{"compound": "L21 Co₂FeAl", "method": "PET-OMat-S (machine-learned potential)", "formation energy [eV per atom]": -0.36, "observed": "Co2FeAl (alloy, Pm-3m): formation enthalpy -90 kJ/mol (298 K, high-temperature direct synthesis calorimetry)"}